* WMoN2F2 (space group P-6m2): vdW-DF-cx theoretical energy gap 0.00 eV
* Cd<sub>3</sub>Sb<sub>2</sub> (space group Pn-3m): HSE06 hybrid DFT (remark: doubtful: the k-points may have missed a band edge, or a crossing of bands) theoretical energy gap 0.30 eV
* Cd4HgZnS6 (space group Cm), at 3 GPa: DFT-LDA theoretical energy gap 0.65 eV
* cubic BaTiO<sub>3</sub> (space group Pm-3m), +2% biaxial strain in the (001) plane, other dimensions held: B3LYP theoretical energy gap 3.18 eV [experiment: unstrained BaTiO3 (Pm-3m): band gap 3.41 eV (thermal gap from high-temperature equilibrium conductivity (above 600 C), conductivity minimum vs PO2)]
* Pb<sub>2</sub>BiTaO<sub>6</sub> (space group Amm2), +2.25% shear strain between [001] and [100]: HSE06 hybrid DFT theoretical energy gap 2.57 eV
* BeSiCS, sheet: HSE06 hybrid DFT theoretical energy gap 1.19 eV
* TlGaBi<sub>2</sub> (space group P4/mmm), at 1.5 GPa: DFT (PBE) theoretical energy gap 0.00 eV
* AgCu<sub>2</sub>Al<sub>3</sub>O<sub>6</sub> (space group C2/m), -1.5% biaxial strain in the (001) plane, other dimensions held: DFT (PBEsol) theoretical energy gap 1.88 eV
* Fe2CoNi (space group P4/mmm), -1.5% uniaxial strain along [100]: rev-vdW-DF2 theoretical energy gap 0.00 eV
* CuAlTe<sub>2</sub> (space group P3m1): rSCAN theoretical energy gap 0.00 eV [experiment: CuAlTe2 (chalcopyrite, I-42d): band gap 2.06 eV (300 K)]
* Al2PAs (space group P213): DFT (PBEsol) theoretical energy gap 0.64 eV
* GaAl<sub>2</sub>AsSb<sub>2</sub> (space group P3m1), -1.5% biaxial strain in the (0001) plane: DFT (PBE) (remark: doubtful: the gap is so narrow that the bands may be crossed or inverted) theoretical energy gap 0.12 eV
* CuBiPCl (space group R3m), at 1 GPa: DFT (PBE) theoretical energy gap 0.63 eV
* BaPbOS (space group R3m): HSE06@PBE theoretical energy gap 2.72 eV
* Ag<sub>2</sub>HfMoF<sub>12</sub> (space group Cmmm): PBE0 (remark: doubtful: the step to a band edge, which was taken from another method's bands, may not hold here) theoretical energy gap 1.43 eV
* ordered W<sub>0.5</sub>Mo<sub>0.5</sub>Se<sub>2</sub> (space group Pmma), +1% biaxial strain in the (100) plane: HSE06@PBE theoretical energy gap 1.16 eV [experiment: W0.5Mo0.5Se2 (monolayer, P63/mmc): optical gap 1.57 eV (monolayer, 300 K, photoluminescence)]